Simulation summary

PBE run on VCoSi [Pnma, orthorhombic] finished: E_form = -0.60 eV per atom
rev-vdW-DF2 run on BiCoO2S [Pmm2], at 4.5 GPa finished: largest Bi–ligand distance in the first coordination shell = 2.794 angstrom, change in cell volume = -6.957 %
LAK run on diamond-cubic germanium [Fd3̄m, cubic] finished: atomic volume = 24.3 Å³/atom; vs measured: volume 22.64 Å³/atom (298 K, diffraction)
PET-MAD-S 1.6 (machine-learned potential) run on Cs₂CuBiBr₆ [P4/mmm, tetragonal] finished: bulk elastic modulus = 26 GPa
PET-OMAD-S (machine-learned potential) run on YSc₃P₄ [R3̄m, rhombohedral] finished: shear modulus (VRH average) = 62.34 GPa, VRH-averaged elastic modulus E = 152.3 GPa, elastic stiffness constant C11 = 168.6 GPa, elastic stiffness constant C12 = 42.97 GPa, elastic stiffness constant C13 = 60.73 GPa, elastic stiffness constant C33 = 153.5 GPa
PET-OMat-S (machine-learned potential) run on Ga₂AlN₃ [C2/m, monoclinic] finished: atomic volume = 9.3 Å³/atom
MACE-MPA-0 (machine-learned potential) run on pyrite-type magnesium ditelluride finished: atomic volume = 30.0 Å³/atom; vs measured: volume 28.89 Å³/atom (diffraction)
r²SCAN+D3(BJ) run on ordered GaSe₀.₅S₀.₅ [P6₃mc, hexagonal], (0001) plane strained biaxially by -1.5% finished: atomic volume = 22.4 Å³/atom